crystal; space group; functional; mean atomic volume [Å³ per atom]; observed
AuAg₃Se₂; #155; HSE06; 22.6; AuAg3Se2 (I4132): volume = 20.62 Å³/atom (diffraction)
ZnRh₂Si; #123; SCAN; 12.8; -